{"compound": "beta-germanium(IV) sulfide", "space_group": "No. 14", "method": "r²SCAN+D3", "calculated min. direct gap [eV]": 2.74}
{"compound": "rhombohedral Na2Ta4O11", "space_group": "No. 167", "system": "at the r2SCAN geometry", "method": "evGW0", "calculated min. direct gap [eV]": 5.74, "observed": "smallest direct gap 4.5 eV (powder, UV-vis diffuse reflectance)"}
{"compound": "TbIG (TbIG)", "method": "r²SCANh", "bulk modulus [GPa]": 173}
{"compound": "rhombohedral Na2SrGeS4", "space_group": "No. 161", "method": "HSEsol", "unit-cell parameter a [Å]": 23.464, "length of lattice vector c [Å]": 6.890, "observed": "a = 23.543, c = 6.946 Å (296 K, diffraction)"}
{"compound": "zircon-type neodymium orthovanadate", "method": "SCAN", "volume per atom [Å³ per atom]": 14.4, "observed": "volume 14.39 Å³/atom (diffraction)"}
{"compound": "D03 triiron aluminide", "method": "HSEsol", "volume per atom [Å³ per atom]": 12.3}
{"compound": "C15 MgCu2", "method": "PBEsol", "volume per atom [Å³ per atom]": 13.9, "observed": "volume 14.42 Å³/atom (diffraction)"}
{"compound": "tetragonal La10OSe14", "space_group": "No. 142", "method": "r2SCAN", "heat of formation [eV/atom]": -2.45}
{"compound": "Mg2GeSe4", "space_group": "Pnma", "system": "on the r2SCAN structure", "method": "HISS", "calculated VBM–CBM gap [eV]": 2.80, "observed": "band gap 2.02 eV (orthorhombic, single crystal)"}
{"compound": "trigonal Rb3Sb2Br9", "space_group": "No. 164", "method": "HSE06+D3", "calculated VBM–CBM gap [eV]": 2.29, "observed": "optical gap 2.48 eV (at an unstated temperature)"}
{"compound": "beta-germanium(IV) nitride", "method": "PBE", "volume per atom [Å³ per atom]": 12.7}
{"compound": "tiemannite (mercuric selenide)", "method": "vdW-DF3-opt2", "bulk modulus [GPa]": 47, "observed": "bulk modulus 50 GPa"}
{"compound": "BaLa2In2S7", "space_group": "Pbam", "method": "LAK", "heat of formation [eV/atom]": -1.85}
{"compound": "SmBiW2O9", "space_group": "Pnma", "method": "revTPSS", "unit-cell parameter a [Å]": 32.652, "lattice constant b [Å]": 5.678, "length of lattice vector c [Å]": 3.999, "observed": "a = 32.38, b = 5.664, c = 3.996 Å (293 K, diffraction, on the paper's own axes)"}
{"compound": "monoclinic CsBiGeS4", "space_group": "No. 14", "method": "optB88-vdW", "calculated VBM–CBM gap [eV]": 1.78, "observed": "CsBiGeS4 (monoclinic): band gap 2.28 eV"}
{"compound": "tetragonal neodymium ditelluride", "space_group": "No. 129", "method": "r²SCAN+D4", "volume per atom [Å³ per atom]": 30.8, "observed": "volume 29.30 Å³/atom (diffraction)"}
{"compound": "orthorhombic BiMn2O5", "space_group": "No. 55", "method": "r²SCANh", "unit-cell parameter a [Å]": 7.551, "lattice constant b [Å]": 8.522, "length of lattice vector c [Å]": 5.726, "observed": "a = 7.54, b = 8.534, c = 5.766 Å (diffraction, on the paper's own axes)"}
{"compound": "cubic cesium tin(IV) bromide", "method": "LAK", "volume per atom [Å³ per atom]": 36.2}
{"compound": "rock-salt lithium fluoride", "method": "RPBE", "frequency of the q = 0 transverse optical mode [1/cm]": 228, "observed": "zone-centre TO phonon 308 cm⁻¹ (300 K, absorption spectra)"}
{"compound": "BaHo2ZnO5", "space_group": "Pnma", "method": "HSE06", "remark": "4f levels left out", "calculated VBM–CBM gap [eV]": 4.70}
{"compound": "rock-salt AgF", "space_group": "Fm-3m", "method": "optB86b-vdW", "frequency of the q = 0 transverse optical mode [1/cm]": 186, "observed": "zone-centre TO phonon 176 cm⁻¹ (low temperature)"}
{"compound": "Heusler Rh2CuSn", "space_group": "Fm-3m", "method": "PBEsol", "heat of formation [eV/atom]": -0.35}
{"compound": "lawrencite (iron(II) chloride)", "space_group": "No. 166", "method": "HSEsol", "ε(0)": 5.7}
{"compound": "CaAl4O7", "space_group": "C2/c", "method": "revPBE+D3", "heat of formation [eV/atom]": -2.97, "observed": "formation enthalpy -3992.8 kJ/mol (298 K)"}